Q: What does HSE give for the orthorhombic AgBiK<sub>2</sub>(110) surface in Cmcm (terminated by K over Bi, from the bulk band edges)?
A: The electron affinity is 1.59 eV.

Q: What does r²SCAN give for a neutral P vacancy in alpha-ZnP2O6 in C2/c (P-rich)?
A: The ΔE<sub>f</sub> is 11.28 eV.

Q: What does r2SCAN with HSE06 band edges give for interstitial O in Li5TlO4 in P42/nmc?
A: The charge-state transition level (1+/0) referenced to the VBM is 1.22 eV, the donor ionization energy (1+/0) is 2.08 eV, the acceptor ionization energy (0/1-) is 2.61 eV, the charge-state transition level (0/1-) under the CBM is 0.69 eV, the charge-state transition level (1-/2-) referenced to the VBM is 2.91 eV and the charge-state transition level (1-/2-) under the CBM is 0.39 eV.

Task: estimate the r2SCAN+rVV10 with HSE06 band edges result for a F dopant on a Se site in monoclinic CdCu<sub>2</sub>Se<sub>3</sub>SnTe in Cm (position 2a, x/a = 0.88, y/b = 0, z/c = 0.77).
Answer: charge-state transition level (1+/1-) referenced to the VBM 0.39 eV and charge-state transition level (1+/1-) under the CBM 0.20 eV

Q: What does r2SCAN with HSE06 band edges give for a Ti vacancy in monoclinic Ba<sub>2</sub>F<sub>2</sub>O<sub>9</sub>Ti<sub>4</sub> in C2/m (site multiplicity 4, Wyckoff letter i, coordinates 0.17, 0, 0.23)?
A: The charge-state transition level (2+/1+) referenced to the VBM is 0.77 eV, the charge-state transition level (2+/1+) under the CBM is 3.35 eV, the charge-state transition level (1+/0) referenced to the VBM is 1.15 eV, the donor ionization energy (1+/0) is 2.96 eV, the acceptor ionization energy (0/1-) is 1.48 eV and the charge-state transition level (0/1-) under the CBM is 2.63 eV.

Task: estimate the r2SCAN+rVV10 with HSE06 band edges result for Zr on Zn's site in ZnTe in F-43m (in the growth that favours it most) (remark: further charges may be stable).
Answer: formation energy (charge +2, Fermi level at VBM) 0.32 eV, formation energy (charge +1, Fermi level at VBM) 1.00 eV, formation energy (charge 0, Fermi level at VBM) 2.32 eV, formation energy (charge -1, Fermi level at VBM) 4.63 eV, formation energy (charge -2, Fermi level at VBM) 6.91 eV and formation energy (charge -3, Fermi level at VBM) 9.50 eV

Task: estimate the r²SCAN result for the rhombohedral Al<sub>7</sub>Cu<sub>2</sub>LaY<sub>2</sub>(10-11) surface in R-3m (terminated by Cu over 2 Al and, on the other side, terminated by Y over Al).
Answer: mean surface excess energy per unit area 1.39 J m⁻² and average isotropic surface stress (positive = tensile) 1.3 N/m

Q: What does r²SCAN give for the monoclinic AgF<sub>4</sub>OV(100) surface in P2<sub>1</sub>/c (terminated by F (out of VF) over 2 F, V (out of VF) and AgO)?
A: The surface formation energy is 0.28 J m⁻².

Q: What does r2SCAN+rVV10 give for orthorhombic MoO<sub>8</sub>V<sub>2</sub> in Cmm2?
A: The volume is 12.9 A^3/atom.
Measurements on MoO8V2 (Cmm2) find a volume of 13.18 Å³/atom (diffraction).

Task: estimate the r2SCAN with HSE06 band edges result for a Si dopant on an Al site in monoclinic AlGeS<sub>3</sub>Tl in P2<sub>1</sub>/m.
Answer: zero-phonon line for hole capture in charge state 0 0.88 eV, structural relaxation energy after a defect of charge 0 captures a hole 0.30 eV, average phonon energy for hole capture in charge state 0 29 meV, classical barrier for nonradiative hole capture in charge state 0 0.27 eV, E<sub>em</sub> (radiative h⁺ capture, initial charge 0) 0.58 eV and emission FWHM at 300 K for hole capture in charge state 0 0.31 eV

Task: estimate the r²SCAN result for monoclinic BiMn<sub>7</sub>O<sub>12</sub> in Cm.
Answer: formation energy -1.97 eV per atom

Q: What does HSE give for the tetragonal lanthanum copper oxytelluride(001) surface in P4/nmm (terminated by a half-occupied layer of Cu over Te, from the bulk band edges)?
A: The ionization potential is 5.28 eV.